First-principles data

formula; space group; system; method; result
Ni6SnSb; Pmmn; (001) facet; RPBE; adsorption energy of whole H2 in RPBE -0.11 eV
La3Al5O12; Ia-3d; -; an estimate of Ce³⁺'s light (r²SCAN+U ΔSCF and a learned potential's force constants, scaled to measurement); estimated energy of Ce³⁺'s 5d-4f emission 2.00 eV
Sr2ScInO4F2; P21/c; -; DD-r²SCANH with spin-orbit coupling; theoretical band gap 6.1 eV
Bi8W4Te2O29; P1; -; r²SCAN+U; energy of formation -1.7 eV/atom
VSbO4; I41/amd; -; r2SCAN meta-GGA; electronic permittivity by r2SCAN 6.82
MgTaCoOs; F-43m; -; r2SCAN meta-GGA; bulk modulus 192 GPa
ordered Mg0.5Cd0.5S; P4/mmm; -; r²SCAN+rVV10; "shear modulus 47 GPa; Young's modulus 119 GPa"
Ta2CoAu; P4/nmm; -; r2SCAN meta-GGA; net moment 0.0 μB/atom
Ti4VC2N3; C2/m; -; r2SCAN meta-GGA; "largest atomic moment 1.19 μB; magnetisation 0.00 T; size of the spin polarisation at Fermi level 0.00 %; lead of parallel spins over the best other order -63 meV per magnetic atom"
CrTaO4; Cmmm; -; r²SCAN+U; net moment 0.0 μB/atom
MoNiP; P-62m; -; r2SCAN meta-GGA; net moment 0.0 μB/atom
AgAl5Te2Se6; P2; -; r²SCAN+rVV10; "shear modulus 21 GPa; Young's modulus 55 GPa"
CuAsTe; Pnma; compare: mixture; DFT (PBEsol); "volume in PBEsol 24.13 Å³ per atom; formation energy in PBEsol 0.000 eV per atom"
AlTiNbO6; Cmmm; -; r2SCAN meta-GGA; volume 10 Å³/atom
Na3CuGa4Si8O24; P2; -; HSE06 hybrid DFT; theoretical band gap 3.5 eV
CuIn2AsS2; I-4m2; -; r2SCAN meta-GGA; energy of formation -0.5 eV/atom
β-YF3; -; -; r2SCAN meta-GGA; "elongation of the equilibrium shape 1.1; flatness of the equilibrium shape 1.09; share of the equilibrium shape on its main form of face 42 %; mean surface energy of the equilibrium shape 0.70 J/m²; formation energy of a 5 nm particle -4.416 eV per atom; sphericity of the equilibrium shape 0.90"
SrLa2Co2ThO8; P4/nbm; (113) facet; r2SCAN meta-GGA; ionization energy 4.6 eV
AuAlF8; C2/m; -; HSE06 hybrid DFT; theoretical band gap 3.6 eV
Gd17Bi7O36; P3m1; -; r2SCAN meta-GGA; energy of formation -3.0 eV/atom
Tl2BaCdBr2F4; P4/nmm; -; r²SCAN+rVV10; volume 22 Å³/atom
Ni3Ga2GeSi3; Pmmn; -; r2SCAN meta-GGA; volume 14 Å³/atom
Bi8Al2CrSi9O36; P1; -; r2SCAN meta-GGA; energy of formation -2.4 eV/atom
Pd6SiTe2; P-62m; -; DFT (PBEsol); energy of formation -0.5 eV/atom